Simulation summary

Compound, Symmetry, System, Functional, Remark, Result, experimental value
Li3Ag, Fm-3m, "neutral missing lithium atom (next to 8 Li), 32-atom host supercell", WC, -, average DOS within approximately ±0.4 eV of the Fermi level 0.355 states/eV per atom, -
Hf3Ru3BiAs2, P3, -, DFT (LDA), -, average DOS within approximately ±0.4 eV of the Fermi level 0.487 states/eV per atom, -
Ti2VMoSi8, C222, -, DFT (r2SCAN), -, average DOS within approximately ±0.4 eV of the Fermi level 0.336 states/eV per atom; TiMoSi4–TiVSi4 mixing energy (F222 endmembers as reference) 0.313 meV atom⁻¹, -
Mo3ReS8, Pmm2, "Cl substituting for S (site 4 of 4), 1 in 16", GFN1-xTB (tight binding), doubtful: it relaxed to a cell whose proportions differ from the given one's by over 8%, average DOS within approximately ±0.4 eV of the Fermi level 0.337 states/eV per atom, -
TaNb2C3, P-3m1, "W substituting for Nb, 1 in 8", DFT (r2SCAN), -, average DOS within approximately ±0.4 eV of the Fermi level 0.328 states/eV per atom, -
CoNi3Si8, Pmmm, "substitutional gallium impurity at the silicon site (next to 4 Ni), 1 of 16 replaced", DFT-PBEsol, -, average DOS within approximately ±0.4 eV of the Fermi level 0.179 states/eV per atom, -
RuCoNiGe6, P3m1, "substitutional arsenic impurity at the germanium site (next to 1 Co, 6 Ge and 3 Ru), 1 of 24 replaced", optB88-vdW, -, average DOS within approximately ±0.4 eV of the Fermi level 0.486 states/eV per atom, -
VW2NbS8, Pmm2, "Cl substituting for S (site 3 of 4), 1 in 16", vdW-DF, -, average DOS within approximately ±0.4 eV of the Fermi level 0.389 states/eV per atom; electron spin polarization in an energy window around EF -10.16 %, -
TiNbSi4, F222, "substitutional hafnium impurity at the titanium site, 1 of 6 replaced", DFT-PBE, -, average DOS within approximately ±0.4 eV of the Fermi level 0.266 states/eV per atom, -
D022-TiGa3, I4/mmm, "neutral Ti-on-Ga antisite (site 2 of 2), 36-atom cell", DFT-PBEsol, -, average DOS within approximately ±0.4 eV of the Fermi level 0.403 states/eV per atom, -
ordered Sn0.5Ge0.1Si0.4, Cm, "neutral lithium interstitial, 30-atom host supercell", DFT (r2SCAN), -, average DOS within approximately ±0.4 eV of the Fermi level 0.200 states/eV per atom, -
Ba3SrHg2Bi4, Cm, -, DFT-PBEsol, -, average DOS within approximately ±0.4 eV of the Fermi level 0.259 states/eV per atom; Ba2HgBi2–Sr2HgBi2 mixing energy (Ibam endmembers as reference) 5.527 meV atom⁻¹, -
NbMo3S7Se, P3m1, -, PBE+D3(BJ), -, average DOS within approximately ±0.4 eV of the Fermi level 0.196 states/eV per atom, -
TaNb3PN3, Pm, -, WC, "doubtful: the average over energy may be far from the value at the Fermi level itself, and can even change the other way", average DOS within approximately ±0.4 eV of the Fermi level 0.161 states/eV per atom, -
PdSe2, Pa-3, "Sb substituting for Se, 1 in 16", r²SCAN+rVV10, -, average DOS within approximately ±0.4 eV of the Fermi level 0.533 states/eV per atom, -
η2-AlCu, -, "neutral copper on the aluminum site (next to 5 Al and 6 Cu), 30-atom host supercell", DFT-PBEsol, -, average DOS within approximately ±0.4 eV of the Fermi level 0.216 states/eV per atom, -
FeCuIr4Se8, F-43m, "neutral missing selenium atom (next to 1 Fe and 3 Ir), 28-atom host supercell", DFT (LDA), not the ground state, average DOS within approximately ±0.4 eV of the Fermi level 0.567 states/eV per atom; electron spin polarization in an energy window around EF -30.07 %; M_tot per cell 7.876 μB; largest on-site spin moment 3.296 μB, -
3R-NbS2, R3m, "substitutional antimony impurity at the niobium site, Sb doping level: 8.33%", DFT (r2SCAN), -, average DOS within approximately ±0.4 eV of the Fermi level 0.475 states/eV per atom, -
SnMoS4, Pmmn, -, DFT (LDA), -, average DOS within approximately ±0.4 eV of the Fermi level 0.387 states/eV per atom, -
ordered Hf0.25Zr0.75N, Pm-3m, -, DFT (r2SCAN), -, average DOS within approximately ±0.4 eV of the Fermi level 0.320 states/eV per atom; GH 160.4 GPa; modulus of elasticity (Hill average) 402.0 GPa; HfN–ZrN mixing energy (Fm-3m endmembers as reference) 3.274 meV atom⁻¹; Voigt-Reuss-Hill Poisson ratio ν_VRH 0.253; aggregate compressional wave velocity VP 7.404 km/s, -
Sn6Ge3Si5, Cm, "substitutional antimony impurity at the tin site (site 2 of 6), Sb doping level: 16.7%", DFT-PBEsol, -, average DOS within approximately ±0.4 eV of the Fermi level 0.241 states/eV per atom, -
Zn4ZrP2As2, P4/mmm, -, DFT-PBEsol, -, average DOS within approximately ±0.4 eV of the Fermi level 0.177 states/eV per atom; GH 36.59 GPa; modulus of elasticity (Hill average) 96.00 GPa; elastic stiffness c11 143.3 GPa; elastic stiffness c12 49.76 GPa; elastic stiffness c13 52.18 GPa, -
trirutile Fe2TeO6, -, -, DFT-PBE, not the ground state, average DOS within approximately ±0.4 eV of the Fermi level 0.485 states/eV per atom; electron spin polarization in an energy window around EF -41.50 %; largest on-site spin moment 2.430 μB, "ordered moment = 4.19 μB (powder, for Fe, 4.2 K, neutron diffraction)"
Ag, -, -, DFT-PBEsol, -, average DOS within approximately ±0.4 eV of the Fermi level 0.290 states/eV per atom; GH 41.94 GPa; modulus of elasticity (Hill average) 112.8 GPa; elastic stiffness c11 151.5 GPa; elastic stiffness c12 105.6 GPa; elastic stiffness c44 62.73 GPa, "shear modulus = 29 GPa (polycrystal, cast block, average over directions, torsion), Young's modulus = 80 GPa (fcc, 293 K), C11 = 124 GPa (single crystal, 300 K), C12 = 92 GPa (cubic, single crystal, 298 K, adiabatic), C44 = 46.1 GPa (single crystal)"